LaCrOS2 (Pnma): theory against experiment

Volume
- calculated, PBE: 17.71 Å³/atom
- calculated, r²SCAN+rVV10: 17.46 Å³/atom
- calculated, r2SCAN: 17.68 Å³/atom
- experiment: 17.41 Å³/atom (diffraction)